ordered LiTa<sub>0.5</sub>Nb<sub>0.5</sub>O<sub>3</sub> [R3] by PBE0@PBE → calculated energy gap 6.13 eV
GaAl<sub>2</sub>As<sub>3</sub> [I-4m2], ε_[001] = +1%, uniaxial by HSE06@PBE → calculated energy gap 2.02 eV
HgV<sub>2</sub>P<sub>4</sub>O<sub>14</sub> [P-1], (010) plane strained biaxially by -3% by r2SCAN (remark: doubtful: the gap is so narrow that the bands may be crossed or inverted) → calculated energy gap 0.07 eV
ordered In<sub>0.5</sub>Ga<sub>1.5</sub>O<sub>3</sub> [Cm] by HSE06@PBE → calculated energy gap 3.30 eV [experiment: In0.5Ga1.5O3 (alloy): band gap = 4.55 eV (film)]
InGaSb2 [P3m1] by PBE0 (remark: doubtful: the run may have ended in a false, metastable or unconverged electronic or spin state) → calculated energy gap 0.00 eV [experiment: Ga0.5In0.5Sb (alloy, F-43m): band gap = 0.34 eV]
β-tin-type InSb [I-4m2], +1% (001) biaxial strain, out-of-plane dimension fixed by PBEsol → calculated energy gap 0.00 eV [experiment: unstrained InSb (zincblende, F-43m): band gap = 0.17 eV (300 K)]
HfTiO4 [P-4m2], on the lattice of HfSnO4 by revPBE → calculated energy gap 2.20 eV [experiment: HfTiO4 (orthorhombic, Pbcn): optical gap = 3.42 eV (film, annealed, indirect allowed transition, XPS Hf:Ti 0.38:0.62, optical absorption)]
ordered Cd<sub>2</sub>Ge<sub>0.5</sub>Si<sub>0.5</sub>O<sub>4</sub> [I-4] by optB88-vdW → calculated energy gap 1.44 eV
Mg<sub>3</sub>Al<sub>2</sub>O<sub>6</sub> [R3m], (0001) plane strained biaxially by -1.6% by r2SCAN+D4 → calculated energy gap 4.44 eV
BaCu<sub>2</sub>O<sub>2</sub> [I4<sub>1</sub>/amd] by PBE → calculated energy gap 1.42 eV
ordered Cd<sub>0.5</sub>Hg<sub>0.5</sub>S<sub>0.5</sub>Se<sub>0.5</sub> [R3m], (0001) plane strained biaxially by -2% by revPBE (remark: doubtful: so small a gap may close between the k-points) → calculated energy gap 0.10 eV
Sn2SSe [Pmn21], at 2 GPa by GW (G0W0 from PBE) → calculated energy gap 0.82 eV
ordered Hf<sub>0.25</sub>Zr<sub>0.75</sub>O<sub>2</sub> [P-4m2], (001) plane strained biaxially by +1.6% by r2SCAN → calculated energy gap 4.34 eV
HAlO2 [Cmc21], +1.6% biaxial strain in the (010) plane by HSE06@PBE → calculated energy gap 7.13 eV
ordered Ba<sub>0.5</sub>Ca<sub>0.5</sub>TiO<sub>3</sub> [I4mm] by PBE → calculated energy gap 2.14 eV
CdSe<sub>5</sub> [Pmn2<sub>1</sub>] by HSE06@PBE → calculated energy gap 1.05 eV
InB7P5As3 [Cm] by PBE → calculated energy gap 0.00 eV
InGa<sub>4</sub>AlN<sub>6</sub> [Cm], (010) plane strained biaxially by +1% by HSE06@PBE → calculated energy gap 2.61 eV
Dy<sub>6</sub>AuCd [Pm-3], pressure: 6 GPa by PBE → calculated energy gap 0.00 eV
Pb2TiSnO6 [I4mm], +2% uniaxial strain along [100] by revPBE → calculated energy gap 2.47 eV
ordered MoS<sub>1.5</sub>Se<sub>0.5</sub> [P3m1], ε_[0001] = -2%, uniaxial by GLLB-SC → calculated energy gap 0.94 eV [experiment: MoS1.5Se0.5 (alloy, P63/mmc): optical gap = 1.79 eV (1 layer, photoluminescence)]
ordered Mg<sub>0.5</sub>Zn<sub>0.5</sub>O [P-4m2] by GW (G0W0 from PBE) → calculated energy gap 3.59 eV [experiment: Mg0.5Zn0.5O (alloy): band gap = 4.5 eV (film)]
Pd<sub>3</sub>Ru [Pm-3m] by PBE → calculated energy gap 0.00 eV
1T-PdTe<sub>2</sub>, pressure: 3 GPa by r2SCAN → calculated energy gap 0.00 eV [experiment: PdTe2 (P-3m1) at ambient pressure: band gap = 0 eV (a metal, no gap)]
LaScO<sub>3</sub> [R-3c], pressure: 2 GPa by GW (G0W0 from PBE) → calculated energy gap 6.15 eV [experiment: LaScO3 (Pnma) at ambient pressure: band gap = 6.0 eV (onset of optical conductivity)]
K<sub>2</sub>AgSb [Cmcm] by HSE06 → calculated energy gap 1.74 eV
SrHfO<sub>3</sub> [P4mm] by GW (G0W0 from LDA) → calculated energy gap 5.82 eV [experiment: SrHfO3 (cubic perovskite, Pm-3m): band gap = 6.1 eV]
La<sub>2</sub>CrO<sub>6</sub> [I-42m], in the unit cell of La<sub>2</sub>MoO<sub>6</sub> by PBE (remark: doubtful) → calculated energy gap 2.36 eV [experiment: unstrained La2CrO6 (C2/c): band gap = 2.39 eV (powder, diffuse reflectance absorption edge)]
Ta3NbO10 [Pm] by HSE06@PBE → calculated energy gap 4.01 eV
CuAu-ordered AlGaAs2 [P-4m2] by WC → calculated energy gap 0.91 eV
LiAlBiNbO<sub>6</sub> [Pm] by vdW-DF-cx → calculated energy gap 2.64 eV
AlBN<sub>2</sub> [Pmm2], pressure: 4 GPa by HSE06@PBE → calculated energy gap 3.78 eV